Formula; Symmetry; Case; Method; Remark; Atomic volume [Å^3/atom]; observed
Nb5Zn intermetallic; Cmmm; -; MACE-MPA-0 (machine-learned potential); -; 17.4; -
cesium sodium tantalum oxide CsNaTa2O6; Fm-3m; -; DFT-LDA; -; 12.7; -
Ta3Nb4; I4/mmm; -0.8% biaxial strain in the (001) plane; r2SCAN+SOC; -; 17.9; -
Ba3Be3AsP2H3; R3; -; GGA-PBEsol; -; 17.0; -
SrAg5 intermetallic; P6/mmm; (11-20) in-plane biaxial strain of -1.5%; GGA-PBEsol; -; 20.6; unstrained SrAg5 (P6/mmm): volume = 21.29 Å³/atom (diffraction)
CdHg2Zn2O5; R3m; -; r2SCAN+D3(BJ); -; 14.5; -
barium nickel bromide BaNiBr6; R-3m; -; optB86b-vdW; -; 28.0; -
InAl3N3As; Pm; -; SevenNet-0 (machine-learned potential); -; 14.4; -
magnesium hafnium nitride MgHf3N; Pm-3m; -; r2SCAN meta-GGA; -; 17.5; -
Hf4AlB2Te; P-6m2; -; AM05; -; 17.8; -
indium antimonate; C2/m; -; GGA-PBEsol; -; 14.3; -
niobium selenide Nb2Se; P4/nmm; -; r2SCAN+D3(BJ)-ATM; -; 19.1; Nb2Se (C2/m): volume = 18.51 Å³/atom (diffraction)
gallium aluminum phosphide GaAl5P6; P-4m2; -; r2SCAN meta-GGA; -; 20.4; -
tetragonal lanthanum vanadate; I41/amd; at a pressure of 4.5 GPa; GGA-PBEsol; -; 14.4; LaVO4 (P21/c) at ambient pressure: volume = 13.91 Å³/atom (diffraction)
TiMo3S4Te4; P3m1; uniaxially strained by -1% along [11-20]; rVV10; -; 22.5; -
Hf3Nb5Ru4 intermetallic; I4/mmm; uniaxially strained by +2% along [001]; GGA-PBEsol; -; 17.0; -
InGa2PAs2; Cm; -; DFT-LDA; -; 23.0; -
CdGaAlSSe3; P1; (001) in-plane biaxial strain of +2%; HSE06 hybrid DFT; -; 25.9; -
Ni4InAl3 intermetallic; P4/mmm; -; r2SCAN meta-GGA; -; 12.6; -
Ti4C3N; Pm-3m; -; MS2; -; 9.9; -
HfPtNiZn intermetallic; F-43m; (111) in-plane biaxial strain of -1%; r2SCAN meta-GGA; -; 14.9; -
Ru2Pt intermetallic; P-62m; -; vdW-DF2; -; 15.7; -
TiMnNiAl intermetallic; F-43m; -; r2SCAN meta-GGA; -; 12.4; -
BaAuSn intermetallic; P63/mmc; -; r2SCAN+rVV10; -; 31.6; -
HfTaAg intermetallic; P4/nmm; -; LAK; -; 19.9; -
AsCl2Br; P1; at a pressure of 4 GPa; HSE06+D3; -; 25.4; -
FrCs2I3Cl6; C2/m; -; HSE06 hybrid DFT; -; 38.2; -
gold gallium aluminum selenide Au2GaAlSe4; I-42m; -; r2SCAN+D3(BJ); -; 24.2; -
Zr3FeRh2 intermetallic; P4/mmm; -; HSE06 hybrid DFT; doubtful; 17.6; -
platinum telluride PtTe5; Cmmm; at a pressure of 1.5 GPa; rVV10; -; 29.9; -
hafnium titanium sulfide HfTi2S6; P-31m; -; rVV10; -; 20.6; -
nickel molybdenum fluoride NiMoF6; R-3; -; r2SCAN meta-GGA; -; 12.6; -